compound & symmetry & system & theory & remark & result & expt. \\
\hline
HfFeAl$_{5}$ & P4/mmm, no. 123 & - & mBEEF & - & density of states within about 0.4 eV of the Fermi level 0.392 states/eV per atom & - \\
Na$_{2}$CoSnO$_{4}$ & P2/m, no. 10 & Bi replacing Sn, substituted fraction x = 1/4 & r²SCAN+rVV10 & - & substitution energy 2.8 eV & - \\
VRuNiGa & I$\bar{4}$m2, no. 119 & Mn replacing Ni, substituted fraction x = 1/8 & PET-OMat-S (machine-learned potential) & - & substitution energy 0.1 eV & - \\
In$_{2}$Ga$_{3}$AlN$_{6}$ & R3, no. 146 & C replacing N (site 4 of 4), substituted fraction x = 1/12 & TM & - & net spin moment of the cell 1 μB; largest spin moment on one atom 0.261 μB & - \\
(100) ScIrGa surface & Pnma, no. 62 & t$_{film}$ = 6.3 Å & LDA & - & density of states within about 0.2 eV of the Fermi level 0.633 states/eV per atom & - \\
Heusler TiCo2Al & Fm-3m & - & WC & - & density of states within about 0.2 eV of the Fermi level 0.460 states/eV per atom; mean Fermi velocity 3.121 10⁵ m/s; spin polarisation near the Fermi level 67.89 %; largest spin moment on one atom 0.582 μB & ordered moment 0.35 μB (for Co) \\
Cs$_{2}$LiAlCl$_{6}$ & Fm$\bar{3}$m, no. 225 & Si replacing Al, substituted fraction x = 1/4 & mBEEF & doubtful: it includes the strain energy of another functional's geometry & substitution energy 4.0 eV & - \\
Sr2LaAg6 & - & (10-10) film, about 14 Å thick ({11-20} on the underlying hexagonal axes), with Au for the outermost Ag & vdW-DF3-opt1 & - & work function 3.6 eV & - \\
Sc$_{2}$Ge$_{3}$Te$_{6}$ & Cm, no. 8 & Se replacing Te (site 3 of 6), substituted fraction x = 1/18 & r²SCAN+rVV10 & - & lattice constant a 7.032 Å; lattice constant b 4.060 Å; lattice constant c 22.13 Å; mean distance from the doped site to its 3 nearest neighbours 2.637 Å; change in volume per atom -0.320 % & - \\
Li3Tl2Br5 & C2/m & - & PBEsol & - & lowest optical phonon at the zone centre (negative if imaginary) 29.95 cm⁻¹ & - \\
marcasite-type ruthenium dinitride & - & In replacing Ru, substituted fraction x = 1/8 & HSE12 & - & density of states within about 0.4 eV of the Fermi level 0.107 states/eV per atom & - \\
Mg2Sc2Ir4B & I4/mmm & (101) surface, 14.0 Å film & HSE06 & - & density of states within about 0.2 eV of the Fermi level 0.178 states/eV per atom & - \\
ordered InSe$_{0.75}$S$_{0.25}$ & Imm2, no. 44 & neutral S on the Se site (site 1 of 3), 32-atom supercell, elemental reference states & rVV10 & - & formation energy -0.3 eV & - \\
MgPb$_{3}$S$_{2}$Se$_{2}$ & R$\bar{3}$m, no. 166 & - & LDA & doubtful: it includes the strain energy of another functional's geometry & formation energy -0.8 eV/atom & - \\
PtPd3 & I4/mmm & - & PET-OMAD-S (machine-learned potential) & - & formation energy 0.0 eV/atom & - \\
4H-zinc sulfide & P6$_{3}$mc, no. 186 & Sb replacing Zn (site 2 of 2), 6.25% Sb doping & PBEsol & - & net spin moment of the cell 0.940 μB; largest spin moment on one atom 0.224 μB & - \\